Simulation summary

PBEsol gives InGaAl2Sb4 (P1) (Cm order with 54% unlike pairs) a volume of 30 Å³ per atom.
PBE predicts that Al2BInN4 (Pm) has a mean distance from the In site to its 4 nearest neighbours of 2.105 Å.
PBE gives B2C6K (Amm2) (+1.5% uniaxial strain along [010], other dimensions held) a computed band gap of 0.0 eV.
MACE-MPA-0 (machine-learned potential) predicts that cubic lead titanate (Pm-3m) (started as Pm-3m) has a volume of 13 Å³ per atom. When PbTiO3 (P4mm) is measured, the volume is 12.67 Å³/atom (158 K, diffraction).
r2SCAN predicts that AlGa3N4 (Cmmm) (on the lattice of Sc3AlN4) has a computed smallest direct gap of 0.448 eV. As measured, AlGa3N4 (alloy, P63mc) has a band gap of 3.95 eV (film, 106 nm, 300 K, spectroscopic ellipsometry).
r2SCAN gives calcite-type zinc carbonate a hole mass (harmonic mean over directions) of 1.679 m_e.
revPBE predicts that AgInSn (P3m1) has a density of states within about 0.2 eV of the Fermi level of 0.438 states/eV per atom and a mean Fermi velocity of 9.710 10⁵ m/s.
r2SCAN gives CdSc2Te4 (I-4) a hole mass (harmonic mean over directions) of 2.266 m_e.